First-principles data

compound  symmetry  system  theory  remark  atomic volume [Å^3/atom]  experimental value
AgCuSn2  P4mm  -  rev-vdW-DF2  doubtful  20.5  -
AuPdNi2  I-4m2  -  PET-OMat-S (machine-learned potential)  -  13.8  -
AgCuBr2  P3m1  (0001) biaxial strain, ε = +1.5%  PET-OMat-S (machine-learned potential)  -  27.2  -
cubic perovskite KNiF3  Pm-3m  -  MACE-MPA-0 (machine-learned potential)  -  13.5  -
TaTeF2  P4/mmm  -  r2SCAN+rVV10  -  22.0  -
Ni3Cu3Sn2  Pm  -  revPBE  -  14.0  -
InGa2AlO6  Cm  -  SevenNet-l3i5 (machine-learned potential)  -  11.6  -
α-Ti  P63/mmc  +1.5% biaxial strain in the (0001) plane  DFT-r2SCAN  -  17.6  unstrained Ti (P63/mmc): volume = 17.66 Å³/atom (diffraction)
GeSn4C  P3m1  -  vdW-DF-cx  -  27.1  -
HfTiO4  Pmma  Pmma order with 100% unlike pairs  PET-OMAD-S (machine-learned potential)  -  18.4  -
Ni3Ag3Sn2  Pm  -  DFT-r2SCAN  -  15.7  -
AuSbSn2  P-3m1  -  DFT-PBE  -  27.4  -